DFT results

Nb3MoO6 (R3), +1% biaxial strain in the (0001) plane | DFT-PBEsol | density of electronic states g(E) within roughly 0.2 eV on either side of the Fermi level: 0.677 states/eV per atom | E(ε) − E(0): 2.086 meV/atom | mean in-plane stress (negative in compression): 3.083 GPa
MgGeN₂ (P3m1), (0001) biaxial strain, ε_∥ = +1%, ε_⊥ = 0 | DFT-PBE | ⟨d_NN⟩: 1.903 Å | minimum first-shell coordination distance d_min of N: 1.779 Å | distance from nitrogen to the furthest atom in its first coordination sphere: 2.180 Å
HfTi2NbO8 (Imm2) | r2SCAN+rVV10 | calculated band-gap energy: 0.0 eV
delta-HAlO₂ (Pmn2₁), at p = 10 GPa | DFT-PBE | unit-cell parameter a: 2.820 Å | cell parameter along the b axis: 4.165 Å | cell length c: 4.672 Å | mass per unit volume: 3.631 g/cc | ⟨d_NN⟩: 1.352 Å | relative volume variation: -5.461 %; vs lab value: HAlO2 (Pmn21): a = 2.83 Å (single crystal, 295 K, single-crystal X-ray diffraction, on the paper's own axes); HAlO2 (δ, Pmn21) at ambient pressure: density = 3.533 g/cm³
Co9Ag2Cu (Pm) | EAM (force field) | G_H: 45.23 GPa | Young's modulus E in the Hill approximation: 123.5 GPa
TaNb2VO10 (Amm2), -1% biaxial strain in the (100) plane | DFT-PBEsol | distance from oxygen to the furthest atom in its first coordination sphere: 1.999 Å | ε_zz (z normal to the (100) plane): 0.080 %
ScInMg₂Al₂O₈ (Pm), at p = 3 GPa | DFT-PBE (remark: doubtful) | harmonic mean of the directional hole effective masses: 3.586 m_e
CoIrCl₆, 2D sheet | DFT (LDA) | EA: 5.3 eV
Pb₂ZrSnO₆ (Pmm2), under biaxial strain of +0.5% in the (001) plane | optB88-vdW | electron effective mass m*: 0.46 m_e
SiGe₂C (P6̄m2) | DFT-r2SCAN | density of electronic states g(E) within roughly 0.2 eV on either side of the Fermi level: 0.257 states/eV per atom
Mg4SnGeSi2N8 (P1) | DFT-PBEsol | harmonic mean of the directional hole effective masses: 1.930 m_e
In₂Ga₂Sb₃P (R3m), (0001) biaxial strain, ε_∥ = +2%, ε_⊥ = 0 | DFT-PBE | density of states at the Fermi energy: 0.116 states/eV per atom | E(ε) − E(0): 7.075 meV/atom | mean in-plane stress (negative in compression): 1.815 GPa